DFT results

| crystal | symmetry | case | method | remark | result | observed |
|---|---|---|---|---|---|---|
| FeCo4 | I4/mmm | +2% uniaxial strain along [100], other dimensions held | GGA-PBEsol | - | total magnetic moment per atom 1.78 μ_B/atom | unstrained Fe0.2Co0.8 (alloy): saturation moment per atom 1.95 μB |
| TiNbRu2 | Fm-3m, no. 225 | at p = 15 GPa | GGA-PBE | - | frequency of the lowest Γ-point optical mode (negative values denote imaginary frequencies) 195.2 cm⁻¹ | - |
| Ge5Si9 | R3m, no. 160 | - | Tersoff (force field) | - | elastic stiffness coefficient c44 48.76 GPa; Poisson's ratio νH in the Hill approximation 0.246; Vickers hardness (empirical model) 8.262 GPa; aggregate compressional wave velocity VP 6.817 km s⁻¹; aggregate shear-wave velocity VS 3.957 km s⁻¹; elastic Debye temperature θD 474.6 K | - |
| vacancy-ordered double perovskite cesium hexachloroplatinate | Fm-3m, no. 225 | - | HSE03 | - | calculated lowest direct bandgap 3.160 eV | optical gap 2.16 eV (powder) |
| AlCu | R-3m, no. 166 | under uniaxial strain of +2.4% in the [0001] direction, other dimensions fixed | PET-OMat-S (machine-learned potential) | - | frequency of the lowest Γ-point optical mode (negative values denote imaginary frequencies) 146.7 cm⁻¹ | - |
| HgCdZnTe3 | P3m1 | - | SevenNet-0+D3(BJ) (machine-learned potential) | - | incompressibility 42 GPa | - |
| silica | I4_1/amd, no. 141 | - | GGA-PBEsol | without LO-TO splitting | highest Γ-point phonon frequency 923 cm⁻¹ | SiO2 (rutile (stishovite), P42/mnm): highest zone-centre phonon 967 cm⁻¹ (Raman scattering) |
| BiInSb2Te6 | - | freestanding sheet, in-plane strain: -1.2%, biaxial | PBE+D3 | doubtful | ionization energy 4.80 eV | - |